ScPtZn in Cmcm by PBEsol → V/N 16.7 Å³ per atom
rock salt CsCl, -1% uniaxial strain along [110] by revPBE+D3 → V/N 45.7 Å³ per atom [expt.: unstrained CsCl (Fm-3m): volume 43.24 Å³/atom (diffraction)]
Ru2FePb in Fm-3m by revPBE (remark: doubtful: it includes the strain energy of another functional's geometry) → E_form 0.45 eV atom⁻¹
ordered Ga₀.₂₅Al₀.₇₅N in Cm, -0.5% biaxial strain in the (001) plane by PBEsol → reciprocal of the direction-averaged inverse hole effective mass 0.687 m0, energy difference ΔE with respect to the unstrained lattice 0.685 meV atom⁻¹, ⟨σ_∥⟩ (tension positive) -1.942 GPa
Cs₃CdCl₅ in I4/mcm by SevenNet-l3i5+D3(BJ) (machine-learned potential) → G_H 6.66 GPa, Hill Young's modulus E_H 16.96 GPa, elastic stiffness coefficient c11 18.80 GPa, elastic stiffness coefficient c12 7.35 GPa, elastic stiffness coefficient c13 10.28 GPa, elastic stiffness coefficient c33 18.86 GPa
CrMoB₈ in C2/m by MS2 (remark: doubtful: it includes the strain energy of another functional's geometry) → E_form -0.14 eV atom⁻¹
In2AlSb3 in Cc by PBEsol → V/N 32.7 Å³ per atom
SrSnS3 in Pnma, +4.5% uniaxial strain along [100], other dimensions held by HSEsol (remark: doubtful: the step to a band edge, which was taken from another method's bands, may not hold here) → calculated E_g^dir 1.892 eV
NaAlPb in P4/nmm by PBEsol (remark: doubtful) → density of electronic states g(E) within roughly 0.2 eV on either side of the Fermi level 0.203 states/eV per atom
BaSi₂ in P6/mmm by r2SCAN → density of electronic states g(E) within roughly 0.2 eV on either side of the Fermi level 0.594 states/eV per atom, avg. Fermi velocity v_F 5.793 10⁵ m/s
ordered InP₀.₅As₀.₅ in P4̄m2 by revTPSS → V/N 27.2 Å³ per atom
Ge4SeTe3 in C2/m by HSE06@PBE → calculated E_g^dir 0.572 eV
AlGa5Se6, sheet, -0.75% biaxial strain in its plane by PBE → lowest zone-center optical phonon frequency (negative if imaginary) 52.94 cm⁻¹
SrAl₄O₇ in C2/c, -3.6% uniaxial strain along [100], other dimensions held by rSCAN → calculated energy gap 4.62 eV [expt.: SrAl4O7 (C2/c): optical gap 5.11 eV (powder, doped with 15% Dy3+, combustion synthesis, UV absorption)]
ordered Mg₀.₂₅Cd₀.₅Hg₀.₂₅Te in Pm by PBEsol → calculated E_g^dir 0.607 eV
Pt3Cu3Al2 in R-3m by EAM (force field) (remark: doubtful: it relaxed to a cell whose proportions differ from the given one's by over 8%; without LO-TO splitting) → highest Γ-point phonon frequency 280 cm⁻¹
SiC in P3m1 by PBE → static dielectric constant ε_0 10.1 [expt.: SiC (4H, P63mc): static permittivity 10]
ZrSn₃Se₈ in R3̄m by PET-OMAD-S (machine-learned potential) → G_H 21.33 GPa, Hill Young's modulus E_H 52.93 GPa, elastic stiffness coefficient c11 67.63 GPa, elastic stiffness coefficient c12 20.73 GPa, elastic stiffness coefficient c13 16.33 GPa, elastic stiffness coefficient c33 64.63 GPa
Co in Fm-3m, spins alternating (001) planes by PBEsol → V/N 9.9 Å³ per atom [expt.: Co (Fm-3m): volume 11.17 Å³/atom (diffraction)]
ordered Cd₀.₅Hg₀.₅S₀.₅Te₀.₅ in P3m1, -1% biaxial strain in the (0001) plane by SevenNet-l3i5 (machine-learned potential) (remark: without LO-TO splitting) → highest Γ-point phonon frequency 243 cm⁻¹
LuCuNI in P3m1 by PBEsol → calculated E_g^dir 1.290 eV
BaGaGeH in P3m1, +4.5% biaxial strain in the (11-20) plane by r2SCAN → energy difference ΔE with respect to the unstrained lattice 25.49 meV atom⁻¹, ⟨σ_∥⟩ (tension positive) 4.010 GPa
TaW in Cmmm, -1.2% biaxial strain in the (100) plane by CHGNet 0.3.0 (machine-learned potential) → lowest zone-center optical phonon frequency (negative if imaginary) 46.49 cm⁻¹
Mn2SeTe in P2/m, -3% uniaxial strain along [001] by HSE06 → calculated energy gap 1.34 eV [expt.: Mn2SeTe (alloy, P63mc): band gap 2.7 eV (film, UV-visible optical transmission)]
PtMn in P4/mmm by PBE (remark: doubtful: the run may have ended in a false, metastable or unconverged electronic or spin state) → density of electronic states g(E) within roughly 0.4 eV on either side of the Fermi level 0.494 states/eV per atom, max. atomic spin moment m_s 3.904 μB [expt.: ordered moment 4.3 μB (for Mn, atomically ordered)]
LaTiO₂Se in P4/mmm, on the lattice of LaTiO2S by r2SCAN → density of electronic states g(E) within roughly 0.2 eV on either side of the Fermi level 0.346 states/eV per atom
ZnGeN₂ in P6̄m2, on the lattice of ZnSiN2 by PBEsol → density of electronic states g(E) within roughly 0.2 eV on either side of the Fermi level 0.148 states/eV per atom
Ta2O5 in Pbam by PBE (remark: doubtful: it includes the strain energy of another functional's geometry) → total energy with respect to the I4/mmm structure -53.85 meV atom⁻¹
MoW3S8 in Imm2, -2% biaxial strain in the (010) plane by PBE+D3(BJ) → calculated energy gap 0.89 eV [expt.: Mo0.25W0.75S2 (alloy, P63/mmc): band gap 2.27 eV (1 layer, 300 K, scanning tunnelling spectroscopy)]
GeSi3O8 in Fmm2, at 12 GPa by HSE06@PBE → calculated E_g^dir 6.859 eV
W3MoSe6Te2 in Pmm2, +2% uniaxial strain along [001] by PBEsol (remark: doubtful) → reciprocal of the direction-averaged inverse hole effective mass 0.971 m0
DyPt₂Si₂ in P4/nmm by PBEsol (remark: doubtful) → density of electronic states g(E) within roughly 0.2 eV on either side of the Fermi level 1.601 states/eV per atom, spin polarization near the Fermi level -73.01 %